Within LDA, NbMo2ReS8 [P-6m2] is found to have a total magnetic moment per atom of 0.0 μB/atom.

Within PBE, monoclinic SnWO5 [#6] (+3.6% strain applied along the [001] axis) is found to have an atomic volume of 14 Å3/atom.

tetragonal Cs2TaNbO6 [#123] was studied in r2SCAN, where its computed energy band gap equals 1.8 eV.

Pb2Ge2Se3Te [Pm] was studied in rev-vdW-DF2, where its D_calc equals 6.699 g/cm³, its mean nearest-neighbour distance equals 2.795 angstrom, its lattice constant a equals 4.457 angstrom, its unit-cell parameter b equals 4.207 angstrom, its lattice parameter c equals 12.22 angstrom and its conventional unit cell angle β equals 91.98 degrees.

Within LAK, trigonal AlSc2N3 [#164] is found to have a lowest zone-center optical phonon frequency (negative if imaginary) of 179.5 cm^-1.

orthorhombic V3B4 [#71] (under biaxial strain of -1% in the (010) plane) was studied in r2SCAN, where its atomic volume equals 8 Å3/atom. Measurements on unstrained V3B4 (Immm) find a volume of 8.62 Å³/atom (295 K, diffraction).

Within r²SCAN+SOC, trigonal MoSiC2 [#156] (under biaxial strain of +2% in the (10-10) plane) (remark: doubtful: the average over energy may be far from the value at the Fermi level itself, and can even change the other way) is found to have an electronic density of states near the Fermi level (within about 0.2 eV) of 0.283 states/eV per atom.

Within r2SCAN, ScAu2FeO4 [C2/m] (+0.5% biaxial strain in the (001) plane) is found to have an atomic volume of 13 Å3/atom.

Within PBEsol, WC-type MoN [#187] (+1% strain applied along the [1-100] axis) is found to have a lattice constant a of 2.866 angstrom, a lattice parameter c of 2.820 angstrom, a D_calc of 9.156 g/cm³, a mean nearest-neighbour distance of 2.167 angstrom, a shortest Mo–neighbor distance in the first coordination shell of 2.167 angstrom and a maximum first-shell Mo–neighbour separation r_max of 2.176 angstrom. As measured, unstrained MoN (Bh (WC type), P-6m2) has a = 2.86, c = 2.8 Å. As measured, unstrained MoN (hexagonal) has a density of 9.2 g/cm³ (298 K).

rhombohedral NbCu [#166] was studied in PET-OMat-S (machine-learned potential), where its elastic stiffness coefficient c11 equals 156.0 GPa, its elastic stiffness coefficient c12 equals 186.4 GPa, its elastic stiffness coefficient c13 equals 94.43 GPa, its elastic stiffness coefficient c33 equals 240.7 GPa and its elastic stiffness coefficient c44 equals 41.81 GPa.

Within SevenNet-l3i5 (machine-learned potential), rhombohedral In2GaAlO6 [#146] (+1% strain applied along the [0001] axis) is found to have an atomic volume of 11 Å3/atom.

cubic SnSiO4 [#216] was studied in LDA, where its G_VRH equals 25.28 GPa, its E_Hill equals 70.47 GPa, its elastic stiffness coefficient c11 equals 126.9 GPa, its elastic stiffness coefficient c12 equals 102.5 GPa and its elastic stiffness coefficient c44 equals 40.92 GPa.

Within PET-OMat-S (machine-learned potential), trigonal Ir2TlPb2 [#164] (-1.2% strain applied along the [0001] axis) is found to have an atomic volume of 23 Å3/atom.

rhombohedral NaIn [#166] was studied in PBE+D3(BJ), where its E_f equals -0.1 eV/atom.

Within PBE, tetragonal MnRu15Al4 [#123] is found to have a total magnetic moment per atom of 0.1 μB/atom.

Within vdW-DF-cx, rhombohedral Be3MgS2Te2 [#160] is found to have an E_f of -0.7 eV/atom.